Calculated properties

With PBEsol, we obtain for Ba2CoAuN2 (space group #47) a density of states within about 0.4 eV of the Fermi energy of 0.448 states/eV per atom and a maximum local spin moment of 0.815 μB. With HISS, we obtain for SrMnSb2 (space group #129) (+0.75% biaxial strain in the (001) plane) a maximum local spin moment of 4.551 μB. In experiments on unstrained SrMnSb2 (orthorhombic Pnma), the ordered moment is 3.8 μB (for Mn, neutron diffraction).